PBE run on tetragonal Al1 Co2 Ta1 (P4/mmm, no. 123), spins ferromagnetic finished: near-Fermi-level density of states (DOS, window half-width ≈ 0.4 eV) = 0.695 states/eV per atom, spin polarization ratio near the Fermi energy = 15.29 %, largest local magnetic moment (spin contribution) = 0.808 μB; vs measured: Al1 Co2 Ta1 (Fm-3m): ordered moment 0.75 μB (for Co)
SevenNet-l3i5 (machine-learned potential) run on trigonal In9 La2 Sc1 (P-3m1, no. 164), +3% biaxial strain in the (0001) plane finished: volume = 27 Å³/atom